Calculations on monoclinic La$_4$O$_{10}$PbSn [P2/m] (+3% uniaxial deformation along [010]) with PET-OMat-S (machine-learned potential) yield a cell volume per atom of 14.3 Å^3/atom.

With DFT-PBEsol, we obtain for rhombohedral Ag$_5$Ge [R32] a cell volume per atom of 16.7 Å^3/atom.

With MACE-MPA-0 (machine-learned potential), we obtain for orthorhombic S$_7$TaY$_3$ [Cmcm] a cell volume per atom of 23.1 Å^3/atom.

Measurements on GePd (Pnma) find a volume of 15.75 Å³/atom (diffraction). With PET-OMAD-S (machine-learned potential), we obtain for orthorhombic GePd a cell volume per atom of 15.8 Å^3/atom.